Simulation summary

| Formula | Symmetry | System | Theory | Remark | Calculated smallest direct gap [eV] | measured |
|---|---|---|---|---|---|---|
| OsTlO3 | R-3 | - | SCAN+rVV10 | doubtful: the gap is so narrow that the bands may be crossed or inverted | 0.189 | - |
| monoclinic Mo2S3Te | C2/m | free-standing 2D crystal, 2-layer stack | HSE12s | - | 1.772 | - |
| orthorhombic Al2O3(1 0 0) | Cmc21 | 19.4 Å thick film | SCAN+rVV10 | - | 2.269 | bulk Al2O3 (α, R-3c): band gap 8.8 eV (300 K) |
| NaO | Immm | (100) surface, 12.5 Å film | HSEsol | - | 3.110 | - |
| triclinic MgTiO3 | P-1 | - | mTASK | - | 4.996 | MgTiO3 (geikielite, R-3): band gap 3.7 eV |
| A-type La2O3(10-11) | - | 11.8 Å thick film | r²SCAN+D3(BJ)-ATM+SOC | - | 1.692 | La2O3 (C-form, Ia-3): optical gap 5.6 eV (film, onset of strong absorption, UV absorption edge) |
| orthorhombic Ga2AlPAs2(0 1 0) | Imm2 | 5.9 Å thick film | GGA-PBEsol | - | 0.626 | - |
| trigonal Ca2MgO3(11-20) | P-3m1 | 8.1 Å thick film | GGA-PBEsol | - | 2.265 | - |
| monoclinic CdHgZn3Te5(0 1 0) | Cm | 6.6 Å thick film | GGA-PBEsol | - | 1.477 | - |
| orthorhombic Al2BP3 | Imm2 | - | mTASK | - | 2.156 | - |
| trigonal In4P3As(11-20) | P3m1 | 8.4 Å thick film | HSE | - | 2.068 | - |
| tetragonal Sn4GeTe5(1 0 0) | I4 | 19.7 Å thick film | HSE | - | 1.028 | - |
| tetragonal AgZnAsO4(1 0 0) | I-4 | 12.4 Å thick film | r²SCAN | - | 1.612 | - |
| RbAgS3 | - | (001) film, about 10 Å thick (on the ordered crystal's own axes), with Se for the outermost S | vdW-DF2 | - | 1.500 | - |
| trigonal SrInAlGe2(11-20) | P3m1 | 6.5 Å thick film | HSE12s | doubtful: the gap is so narrow that the bands may be crossed or inverted | 0.147 | - |
| orthorhombic Ba2CaF6(0 1 0) | Immm | 11.9 Å thick film | HISS | - | 5.845 | - |
| GaNbO4 | Pnc2 | (010) surface, 9.3 Å film | r²SCAN | - | 3.549 | - |
| RbNbCl6 | R-3m | (11-20) surface, 9.6 Å film | r²SCAN | - | 2.481 | - |
| orthorhombic CsNaPtAs2(1 0 0) | Cmcm | 10.2 Å thick film | HSE | - | 0.860 | - |
| tetragonal CuIn2AsTe2(1 0 0) | I-4m2 | 8.7 Å thick film | HSE | - | 0.828 | - |
| In4AlP3Sb2 | I-4m2 | (100) surface, 4.3 Å film | HSE | - | 1.539 | - |
| CaF2 | Fm-3m | (311) surface, 9.8 Å film | HISS | - | 8.719 | bulk CaF2 (fluorite, Fm-3m): smallest direct gap 11.7 eV (single crystal, Γ15-Γ1 interband transition, above exciton peak, reflection spectra) |
| cubic SrAuP | P213 | - | HSEsol | - | 1.449 | - |
| CsRbOsO4 | I-4 | (100) surface, 16.6 Å film | HSEsol+SOC | - | 2.269 | - |
| Li3LaAs2 | - | (10-10) film, about 11 Å thick | PBEsol+D3 | - | 0.440 | - |
| KNaGe2As2 | - | (11-20) slab, approximately 8 Å thick, with Ag on the outermost Na sites | HSE12s | doubtful: the cells may differ in a second way, such as a distortion that only some of them made, so their differences needn't come from the stated change | 1.174 | - |
| KPbF2Br | Cmcm | - | HSE | - | 5.264 | - |
| ceria (CeO2) | Fm-3m | - | HSEsol | - | 3.730 | smallest direct gap 3.37 eV (fluorite, powder, diffuse reflectance) |
| orthorhombic MgSn2O3 | Pmm2 | free-standing 2D crystal, 1-layer | HSE06+D3 | - | 3.420 | - |
| rhombohedral RbAgF2(10-10) | R-3m | 5.9 Å thick film | HSE | - | 3.530 | - |
| rhombohedral AuGaS2 | R-3m | - | GGA-PBEsol | - | 1.331 | - |
| K2Ti2O5 | C2/m | (010) surface, 5.7 Å film | HSE | - | 5.167 | - |